DFT results

* TaNbO5 (I4mm): vdW-DF-cx (remark: doubtful: it includes the strain energy of another functional's geometry) formation energy from the elements -2.59 eV per atom
* CdSe (Fm-3m): PBEsol+SOC average volume per atom 22.4 Å3/atom [experiment: CdSe (P63mc): volume = 28.05 Å³/atom (diffraction)]
* Al1 Cu1 La4 O8 (C2/m), +1.2% isotropic strain within the (010) plane: PBE+U (remark: doubtful) hole effective mass (harmonic mean over directions) 1.870 m_0
* In1 P1 (R-3m): DFT (PBEsol) arithmetic mean of the Voigt and Reuss shear moduli 31.40 GPa, aggregate Young's modulus Y (VRH) 80.21 GPa, elastic constant C11 104.7 GPa, elastic constant C12 38.66 GPa, elastic constant C13 28.60 GPa [experiment: In1 P1 (F-43m): shear modulus = 33 GPa, Young's modulus = 86 GPa]
* Nb1 Sb2 (C2/m), -1.2% isotropic strain within the (010) plane: DFT (PBE) (remark: doubtful) density of electronic states g(E) within roughly 0.2 eV on either side of the Fermi level 0.159 states/eV per atom
* HfVSe4 (Pc): DFT-LDA magnetization M 0.17 Bohr magnetons per atom
* Al3 In3 N5 P1 (P3m1): r2SCAN meta-GGA average volume per atom 14.2 Å3/atom
* V6PbGe (P-6m2): PET-OMAD-S (machine-learned potential) (remark: without LO-TO splitting) highest optical phonon frequency at Γ 297 cm^-1
* Al2 Hf1 O6 Sr1 (Imm2): DFT (PBE) average volume per atom 10.6 Å3/atom
* B3 Co4 Fe3 Y2 (P6/mmm): DFT (PBE) max. atomic spin moment m_s 1.640 μB
* zinc blende ZnS (F-43m), +1.5% isotropic strain within the (001) plane: PET-OMat-S (machine-learned potential) (remark: without LO-TO splitting) highest optical phonon frequency at Γ 255 cm^-1 [experiment: unstrained ZnS (F-43m): highest zone-centre phonon = 276.9 cm⁻¹ (inelastic neutron scattering at room temperature)]
* As2 Ga4 N3 Sb3 (Cm): PET-MAD-S 1.6 (machine-learned potential) average volume per atom 20.0 Å3/atom
* C2 Mo1 Si1 (P3m1), +3% [0001] uniaxial strain, lateral dimensions fixed: DFT-LDA density of electronic states g(E) within roughly 0.2 eV on either side of the Fermi level 0.294 states/eV per atom, ⟨v_F⟩ 3.764 10⁵ m/s, energy relative to the unstrained structure 13.29 meV atom⁻¹, uniaxial normal stress (compression negative) 13.21 GPa
* In3Ga3As5Sb (Pm): SevenNet-0 (machine-learned potential) formation energy from the elements -0.24 eV per atom
* Cd1 Pb2 Se3 (P-3m1): DFT (PBEsol) conduction-band effective mass 0.22 m_0
* Sb1 Sc1 Se2 Te1 (R3m): DFT-LDA B_0 44 GPa
* C2 Hf1 Si1 (P3m1), +2% [0001] uniaxial strain, lateral dimensions fixed: DFT (PBE) hole effective mass (harmonic mean over directions) 0.669 m_0
* Al1 Cu2 Ga1 O4 (P-3m1), +2.4% isotropic strain within the (10-10) plane: B3LYP calculated electronic band gap 3.03 eV [experiment: unstrained CuAl0.5Ga0.5O2 (alloy, R-3m): band gap = 2.84 eV (optical absorption)]
* Ni2SiO4 (Fd-3m), +2.4% biaxial strain in the (111) plane, other dimensions held: DFT (PBEsol) mean nearest-neighbour (NN) spacing 1.795 angstrom, minimum first-shell coordination distance d_min of Si 1.682 angstrom, first-shell Si bond distance (max.) 1.684 angstrom
* ZrWSe4, sheet: HSE06 hybrid DFT calculated electronic band gap 0.00 eV
* Co3 Ga3 Mn1 Pb1 (R3): MACE-MPA-0 (machine-learned potential) (remark: doubtful: it relaxed to a cell whose proportions differ from the given one's by over 8%) average volume per atom 14.6 Å3/atom
* Te1 Tl1 (I4/mcm), -1% isotropic strain within the (100) plane: DFT (PBE) ⟨σ_∥⟩ (tension positive) -0.466 GPa
* Pd3Ga2Sb2 (C2/m): DFT (PBE) average volume per atom 20.3 Å3/atom
* tetragonal WO3 (P4/nmm), -2% isotropic strain within the (001) plane: DFT (PBE) calculated electronic band gap 0.52 eV [experiment: unstrained WO3 (P21/c): band gap = 2.72 eV]
* Cr1 N4 V1 W2 (Pmm2), +2% [100] uniaxial strain, lateral dimensions fixed: optB88-vdW density of electronic states g(E) within roughly 0.4 eV on either side of the Fermi level 0.558 states/eV per atom
* Na1 O2 Sc1 (I4_1/amd), under an applied pressure of 4.5 GPa: rVV10 calculated electronic band gap 3.53 eV
* ordered Si0.5Sn0.5 (Imm2), -1.2% isotropic strain within the (001) plane: MACE-MPA-0+D3(BJ) (machine-learned potential) energy relative to the unstrained structure 1.738 meV atom⁻¹, ⟨σ_∥⟩ (tension positive) -0.874 GPa
* O3 Sc2 (R-3): HSEsol calculated E_g (direct) 5.934 eV [experiment: O3 Sc2 (Ia-3): band gap = 6.3 eV]
* La3 N3 O4 Ti2 (I-4m2): DFT-LDA average volume per atom 12.8 Å3/atom
* Ge1 Si1 Sn2 Te8 (P-42m): DFT-LDA density of electronic states g(E) within roughly 0.4 eV on either side of the Fermi level 0.592 states/eV per atom
* Cd1 Na2 Sb2 Sr1 (Pmc2_1): r2SCAN meta-GGA calculated electronic band gap 0.64 eV
* pre-perovskite PbTiO3 (I4/m), +3% biaxial strain in the (001) plane, other dimensions held: DFT (PBEsol) conduction-band effective mass 1.02 m_0